Computed values

| crystal | symmetry | case | experimental value | functional | remark | result |
|---|---|---|---|---|---|---|
| Ni4ZnO5 | Immm | (001) slab, 14.6-Å-thick slab | - | HSEsol | not the ground state | calculated VBM–CBM gap 1.84 eV |
| BaAu3Ga2 | P6/mmm | neutral H in an interstitial position (H(i)), 36-atom supercell, referenced to the pure elements | - | r2SCAN meta-GGA | - | E_f 0.34 eV |
| TiMo2Se6 | P3m1 | Sb substituting for Se (site 6 of 6), 1 in 24 | - | optB88-vdW | doubtful: it includes the strain energy of another functional's geometry | energy of substitution 1.93 eV |
| KMgSbBr5Cl | P1 | - | - | PET-OMat-S (machine-learned potential) | - | transverse sound velocity vt of the polycrystalline aggregate 1.297 km/s; Debye temperature from elastic constants 131.4 K |
| wolframite-type scandium niobate | P2/c | La incorporated on the Sc sublattice (La(Sc)), 1/4 substitution | ScNbO4 (P2/c): optical gap 4.8 eV (from a fit with excitons, not a Tauc plot, at room temperature, by diffuse reflectance, on a powder) | DD-RSH-CAM | - | calculated maximum gap around the Fermi energy 6.151 eV; calculated HOMO-LUMO energy gap ΔEHL 6.151 eV |
| phi-AgIn2 | I4/mcm | Mo incorporated on the In sublattice (Mo(In)), 1/16 substitution | - | r2SCAN meta-GGA | - | unit cell dimension a 6.872 Å; c 5.638 Å; average bond length at the dopant site (15 nearest neighbors) 3.308 Å; volume change per atom -1.439 % |
| W3Mo3Al2 | R32 | - | - | DFT (PBEsol) | - | cell volume per atom 15.0 Å³ per atom |
| InGaAsSb | Pmn21 | neutral As vacancy defect (Vac(As)), 32-atom supercell, referenced to the pure elements | - | DFT (PBEsol) | - | E_f 2.34 eV |
| Y2SnC | R-3m | (11-20) surface, 7.2 Å film | - | r2SCAN+D3(BJ) | - | γ_surf 1.43 J/m2 |
| Pt3TeS2Se3 | P3m1 | neutral S vacancy defect (Vac(S)) (site 1 of 2), 36-atom supercell | - | r2SCAN+D3(BJ) | - | mean radial shift ⟨Δr⟩ of the defect's first neighbours (negative if inward) 0.050 Å; maximum change in position of a host atom 0.149 Å |
| Zr2WVC4 | R3m | - | - | DFT (PBEsol) | - | lowest optical phonon frequency at Γ (imaginary shown as negative) 101.3 1/cm |
| Sc4Pt2AuAg | R-3m | (11-20) slab, 11.7-Å-thick slab | - | MACE-MPA-0 (machine-learned potential) | - | γ_surf 0.96 J/m2 |
| InBNP | Cm | - | - | r2SCAN meta-GGA | - | formation enthalpy 0.10 eV atom⁻¹ |
| FeCo3Si4 | R3 | neutral Fe vacancy defect (Vac(Fe)), 32-atom supercell, referenced to the pure elements | - | DFT (PBEsol) | - | E_f 1.31 eV |
| AgAl3As2Se2 | P-4m2 | - | - | r2SCAN meta-GGA | - | formation enthalpy -0.67 eV atom⁻¹ |
| YbAgBi | P63mc | - | - | HSE06 hybrid DFT | doubtful | mean density of states in a window of roughly ±0.4 eV centred on EF 0.058 states/eV per atom |
| Ce2Br5 | P21/m | (001) slab, 13.4-Å-thick slab | - | MS1 | doubtful: it includes the strain energy of another functional's geometry | γ_surf 0.01 J/m2 |
| InGaS3 | P61 | Cd substituting for In, 1 in 6 | undoped InGaS3 (P61): band gap 2.73 eV (imaging spectroscopic ellipsometry) | DD-r2SCANH | - | calculated maximum gap around the Fermi energy 2.568 eV; total magnetization of the cell 1 Bohr magnetons; maximum local spin moment 0.286 Bohr magnetons |
| WTiMo2S8 | P3m1 | neutral S vacancy (site 7 of 8), 36-atom cell, from the pure elements | - | rVV10 | - | E_f 3.11 eV |
| corundum-type indium oxide | - | As incorporated on the O sublattice (As(O)), 1/24 substitution | - | r2SCAN meta-GGA | - | unit cell dimension a 5.584 Å; c 14.73 Å; average bond length at the dopant site (4 nearest neighbors) 2.499 Å; volume change per atom 3.907 % |
| Y4Au3Zn | Pmm2 | neutral Zn self-interstitial (Zn(i)), 32-atom supercell, referenced to the pure elements | - | r2SCAN meta-GGA | - | E_f 0.64 eV |
| CoPd2PtSe6 | R-3 | - | - | HSE06 hybrid DFT | - | mean density of states in a window of roughly ±0.4 eV centred on EF 0.367 states/eV per atom; G_Hill 24.02 GPa; VRH Young's modulus 64.62 GPa; stiffness matrix element C11 134.1 GPa; stiffness matrix element C12 58.34 GPa; stiffness matrix element C13 48.17 GPa |
| In2Al3BAs6 | Cm | neutral Al vacancy (site 1 of 3), 36-atom cell, from the pure elements | - | DFT-LDA | - | E_f 3.51 eV |
| BeY3CrS7 | P63 | - | - | PBEsol+DMFT | not the ground state | largest long-lived d-shell local moment in the paramagnetic state 3.014 Bohr magnetons; max. d-shell μ_inst 3.247 Bohr magnetons |